formula & space group & system & expt. & functional & remark & result \\
\hline
CrS & C2/c & on the r2SCAN structure & CrS (phase not stated): cohesive energy = 824 kJ/mol (heats of formation) & RPA & - & cohesive energy 3.94 eV per atom \\
ZnHoCsTe$_3$ & No. 63 & - & a = 4.376, b = 16.721, c = 11.582 Å (153 K, diffraction, on the paper's own axes) & DFT (LDA) & - & lattice constant a 4.276 Å; lattice constant b 16.349 Å; lattice constant c 11.315 Å \\
In$_2$La$_2$BaS$_7$ & No. 55 & - & - & PBE0 & - & energy of formation -1.77 eV/atom \\
lithiophilite (lithium manganese phosphate) & - & - & - & HSE06+D3 & D3 may have made this false & static permittivity 9.3 \\
ureyite (CrNaSi$_2$O$_6$) & - & - & - & rVV10 & - & isotropic shear modulus 71.3 GPa; isotropic Young's modulus 179 GPa; isotropic Poisson's ratio 0.254; elastic constant C11 219 GPa; elastic constant C12 88.2 GPa; elastic constant C13 57.5 GPa \\
rock-salt BaS & Fm-3m & - & - & rev-vdW-DF2 & - & isotropic shear modulus 25.8 GPa; isotropic Young's modulus 65.1 GPa; isotropic Poisson's ratio 0.260; elastic constant C11 104 GPa; elastic constant C12 16.1 GPa; elastic constant C13 16.1 GPa \\
hafnium tin carbide MAX phase & - & - & bulk modulus = 169 GPa (211 MAX phase, hexagonal, powder, 300 K, high-pressure energy-dispersive XRD in DAC) & DFT (LDA) & - & bulk modulus 158 GPa \\
β-AgI & P63mc & - & band gap = 2.8 eV & r2SCAN0 & - & calculated band gap 3.49 eV \\
cubic nickel disulfide & - & - & a = 5.688 Å (pyrite type, annealed at 900 C and quenched, X-ray powder diffraction) & DFT-r2SCAN & - & lattice constant a 5.696 Å \\
cryolite (sodium hexafluoroaluminate) & - & - & formation enthalpy = -3305.4 kJ/mol (298 K) & revPBE+D3 & - & energy of formation -3.12 eV/atom \\
Sc$_2$Cu$_2$Sr$_3$O$_5$S$_2$ & No. 139 & on the r2SCAN structure & band gap = 3.3 eV (polycrystal, 295 K, diffuse reflectance) & GLLB-SC & - & calculated least direct gap 3.78 eV \\
Cs2HgCl4 & Pnma & - & - & r2SCAN+D3 & - & bulk modulus 12 GPa \\
tetragonal thallium monoselenide & - & on the r2SCAN+rVV10 structure & smallest direct gap = 1.05 eV (along c, polarised optical measurement) & DD-RSH-CAM & - & calculated least direct gap 1.06 eV \\
half-Heusler NiTiSb & - & - & volume = 16.92 Å³/atom (diffraction) & rev-vdW-DF2 & - & volume 17.3 Å³/atom \\
rock-salt LaP & Fm-3m & - & a = 6.02 Å (cubic) & DFT-r2SCAN & - & lattice constant a 6.072 Å \\
cubic double perovskite barium zinc tungstate & - & - & - & B3LYP & - & energy of formation -2.64 eV/atom \\
TiRh & P4/mmm & - & a = 4.173 Å (CuAu type) & SCAN & - & lattice constant a 2.924 Å; lattice constant c 3.405 Å \\
spinel CdFe2O4 & Fd-3m & - & band gap = 2.3 eV & HSEsol & - & calculated band gap 3.30 eV \\
Ni2Si & Pnma & - & volume = 10.92 Å³/atom (diffraction) & optB88-vdW & - & volume 11.1 Å³/atom \\
Hg$_3$Cs$_2$S$_4$ & No. 72 & on the r2SCAN+rVV10 structure & band gap = 2.8 eV & B3LYP & - & calculated least direct gap 3.22 eV \\
xenotime terbium phosphate & - & - & - & DFT-HSE06 & - & bulk modulus 146 GPa \\
ZnTm & No. 221 & - & a = 3.51 Å & RPBE & - & lattice constant a 3.565 Å \\
PtSe$_2$ (platinum diselenide) & No. 164 & - & volume = 20.18 Å³/atom (diffraction) & BLYP & it relaxed far from the starting structure & volume 46.0 Å³/atom \\
LuMnO3 & P63cm & - & - & BLYP & - & isotropic shear modulus 74.1 GPa; isotropic Young's modulus 191 GPa; isotropic Poisson's ratio 0.289; elastic constant C11 212 GPa; elastic constant C12 97.2 GPa; elastic constant C13 115 GPa \\
corundum-type Mg4Ta2O9 & P-3c1 & - & - & B3LYP & - & calculated band gap 6.26 eV \\
BN & F-43m & - & shear modulus = 399 GPa (zincblende, single crystal, Brillouin scattering), Young's modulus = 900 GPa (cubic, polycrystal, 298 K, binderless sintered, grain size 2-12 um), Poisson's ratio = 0.12 (cubic), C11 = 820 GPa (cubic, 298 K), C12 = 190 GPa (cubic, 298 K) & revTPSS & - & isotropic shear modulus 383 GPa; isotropic Young's modulus 860 GPa; isotropic Poisson's ratio 0.122; elastic constant C11 781 GPa; elastic constant C12 177 GPa; elastic constant C13 177 GPa \\
B2 GaRh & - & - & formation enthalpy = -146 kJ/mol (give or take 0.024, by direct synthesis calorimetry) & AM05 & - & energy of formation -0.72 eV/atom \\
FeGa3 & P42/mnm & on the r2SCAN structure & - & PBEsol-1/2 & - & calculated least direct gap 1.12 eV \\
Co$_2$B (dicobalt boride) & No. 140 & - & ordered moment = 0.8 μB (tetragonal CuAl2-type, for Co) & BEEF-vdW & - & spin moment of Co 1.24 μB \\
chalcopyrite copper aluminum diselenide & No. 122 & - & a = 5.617, c = 10.92 Å (chalcopyrite, 298 K) & DFT-r2SCAN & - & lattice constant a 5.595 Å; lattice constant c 11.049 Å \\
Mo$_2$Hf & No. 227 & - & - & AM05 & - & net moment 0.00 μB/atom \\
IrO2 & P42/mnm & - & - & MS2 & - & spin moment of Ir 0.00 μB \\